Calculated properties

We ran DFT-HSE06 on Mo3Pd [Pm-3n] and found that its electronic density of states near the Fermi level (within about 0.2 eV) is 0.669 states/eV per atom.
When ScHf4Fe5 [P4/mmm] (on the lattice of ScTa4Fe5) is calculated with vdW-DF, the electronic density of states near the Fermi level (within about 0.2 eV) is 0.290 states/eV per atom.
When CuAl2-type iron digermanide (+1.5% uniaxial strain along [001], other dimensions held) is calculated with DFT-r2SCAN, the electronic density of states near the Fermi level (within about 0.2 eV) is 0.400 states/eV per atom, the spin polarisation in the vicinity of the Fermi level is -8.83 %, the maximum local spin moment is 2.029 μB, the energy relative to the unstrained structure is 2.482 meV per atom and the σ_uniaxial (tensile > 0) is 3.592 GPa. Measurements on unstrained FeGe2 (I4/mcm) find an ordered moment of 1.2 μB (for Fe).
When Ba2Au5Sb2P [P-4m2] is calculated with DFT-PBEsol (remark: doubtful), the electronic density of states near the Fermi level (within about 0.2 eV) is 0.271 states/eV per atom.
We ran DFT (LDA) on Ni5In2Bi [I4/mmm] and found that its electronic density of states near the Fermi level (within about 0.2 eV) is 0.696 states/eV per atom.
When YHfNi2 [P4/mmm] is calculated with DFT-r2SCAN, the electronic density of states near the Fermi level (within about 0.2 eV) is 0.761 states/eV per atom and the ⟨vF⟩ is 4.137 10⁵ m/s.
We ran SOGGA on CaPt4In2Sn [R-3m] and found that its electronic density of states near the Fermi level (within about 0.2 eV) is 0.366 states/eV per atom.
We ran rMS-RPBEl on NiH3 [Pm-3m] and found that its electronic density of states near the Fermi level (within about 0.2 eV) is 0.221 states/eV per atom and its ⟨vF⟩ is 5.986 10⁵ m/s.